optB86b-vdW predicts that a sheet of Cu2VS4 (P-42m) (1 layer) has a density of states within about 0.2 eV of the Fermi energy of 0.952 states/eV per atom.
r2SCAN+D4 gives In2Ga2Se5Te (Cm, no. 8) an orientationally averaged effective hole mass (harmonic average) of 0.524 m0.
MACE-MPA-0 (machine-learned potential) gives SrLa2P (R3m, no. 160) (remark: without LO-TO splitting) a highest phonon wavenumber at q = 0 (without LO–TO splitting) of 254 1/cm.
r2SCAN predicts that the neutral Al vacancy in In2AlN3 (P6_3mc, no. 186) (simulation box of 48 atoms) has a net spin magnetic moment per cell of 3 μ_B and a largest on-site spin moment of 0.711 μ_B.
PBEsol gives Ag2MnAlS4 (I-4, no. 82) an electron spin polarization in an energy window around EF of 98.25 % and a largest on-site spin moment of 3.584 μ_B.
BEEF-vdW predicts that the (010) surface of Ni2AuAgSn4 (C2/m) (4.1 Å film) has a theoretical band-gap energy of 0.00 eV.
PET-OMAD-S (machine-learned potential) gives the (001) surface of GaAlP2 (P21/m) (6.4 Å film) a surface energy of 0.89 J m-2.
HSE06 gives FeCoPd2(100) surface (I4/mmm, no. 139) (t_film = 7.5 Å) (remark: doubtful: the cells may be in different spin or electronic states, so their differences needn't come from the stated change) a density of states within about 0.2 eV of the Fermi energy of 0.258 states/eV per atom and an electron spin polarization in an energy window around EF of -28.63 %.
HSE06+D3(BJ) predicts that hexagonal GaTe (P63/mmc) has a theoretical widest gap in the density of states around EF of 0.909 eV and a theoretical energy separation between the highest filled and lowest empty states of 0.909 eV. Experiment gives GaTe (P63/mmc) a smallest direct gap of 1.45 eV (film, optical transmission).
vdW-DF3-opt2 gives Sb incorporated on the Pb sublattice in Y2Au2Pb (P4_2/mnm, no. 136) (1 in every 8 substituted) (remark: doubtful: it includes the strain energy of another functional's geometry) an energy of substitution of -0.36 eV.
PBEsol+DMFT predicts that Sb incorporated on the Ti sublattice in AgCrTiS4 (I2_12_12_1, no. 24) (1 in every 4 substituted) has a largest persistent d-electron local moment in the paramagnet of 3.079 μ_B and a max. d-shell μ_inst of 3.304 μ_B.
HSE06 predicts that the (110) surface of Cs2Zn2STe2 (C2/m) (8.2 Å film) has an IP of 4.33 eV.
r2SCAN+SOC predicts that BaSi2(10-11) surface (P6/mmm, no. 191) (t_film = 8.7 Å) (remark: doubtful: the reference from which the result counts may be unsound) has a surface energy of 0.40 J m-2.
HSE06 gives ZrIn2Ga (I4/mmm, no. 139) (remark: doubtful: it includes the strain energy of another functional's geometry) a heat of formation of -0.40 eV atom⁻¹.
r2SCAN gives C incorporated on the B sublattice in W2NiB2 (Immm, no. 71) (1 in every 14 substituted) a lattice constant a of 3.184 Å, a length of lattice vector b of 4.538 Å, a lattice parameter c of 7.061 Å, an avg. dopant–NN distance of 1.763 Å and a relative change in volume per atom of -0.276 %.
PBEsol gives TiRuSi(010) surface (Pnma, no. 62) (t_film = 5.9 Å) a work function of 4.58 eV.
r2SCAN predicts that a neutral Ti vacancy (site 3 of 4) in ZrTi4NbN6 (P3m1) (48-atom cell, from the pure elements) (remark: doubtful: the cells may differ in a second way, such as a distortion that only some of them made, so their differences needn't come from the stated change) has a formation energy of 3.30 eV.
TM gives the (100) surface of TiAl3N4 (I4/mmm) (8.2 Å film) a density of states within about 0.2 eV of the Fermi energy of 0.291 states/eV per atom.
PET-MAD-S 1.6 (machine-learned potential) gives the neutral C vacancy (site 1 of 5) in Nb2Si3C5 (P3m1, no. 156) (relative to the pure elements, supercell of 40 atoms) a formation energy of 3.23 eV.
PET-OMat-S (machine-learned potential) predicts that CSnPb2 (Pmn21) has a highest Γ-point phonon frequency of the simulation cell of 518.6 1/cm.
HSE06 predicts that Sr2ScSbO6(010) surface (P2_1/c, no. 14) (t_film = 11.4 Å) has an IP of 6.99 eV.
r2SCAN+D3(BJ)-ATM gives a neutral C vacancy (site 2 of 2) in Ti6TaAlC4 (P-6m2) (48-atom cell) a density of states within about 0.4 eV of the Fermi energy of 0.483 states/eV per atom.
r2SCAN gives Li incorporated on the Ag sublattice in Co2AgCu2 (R-3m, no. 166) (1 in every 7 substituted) a lattice constant a of 2.580 Å, a lattice parameter c of 31.89 Å, a ⟨d⟩ from the doped site to its 12 NNs of 2.640 Å and a relative change in volume per atom of -1.721 %.
TM gives Ti4Ag4Cu4Al3Ga (P-43m, no. 215) a density of states within about 0.4 eV of the Fermi energy of 0.555 states/eV per atom.
r2SCAN predicts that a freestanding sheet of Mo2SSe2Te (remark: doubtful) has an IP of 5.09 eV.
WC gives Pd incorporated on the Cu sublattice in MgPtCuIn (F-43m, no. 216) (1 in every 8 substituted) (remark: doubtful: it includes the strain energy of another functional's geometry) an energy of substitution of -1.05 eV.
PBEsol predicts that Nb6MoRu(100) surface (I4/mmm, no. 139) (t_film = 9.1 Å) has a surface energy of 2.63 J m-2.
r2SCAN gives ZnVO3 (Cmcm, no. 63) a largest on-site spin moment of 0.794 μ_B.
PBEsol predicts that the neutral Co vacancy (4-fold site) in Ti4Co7Ge6 (Im-3m, no. 229) (simulation box of 34 atoms) (remark: doubtful: the average over energy may be far from the value at the Fermi level itself, and can even change the other way) has a density of states within about 0.4 eV of the Fermi energy of 0.678 states/eV per atom.
r2SCAN+SOC predicts that CuSnSb(110) surface (F-43m, no. 216) (t_film = 6.9 Å) has a work function of 4.35 eV.
r2SCAN predicts that the (11-20) surface of PbCd2STe2 (P3m1) (7.0 Å film) has a surface energy of 0.23 J m-2.
PBEsol+U predicts that BaMnAs2O8 (C2/m, no. 12) (remark: not the ground state) has a largest on-site spin moment of 2.982 μ_B.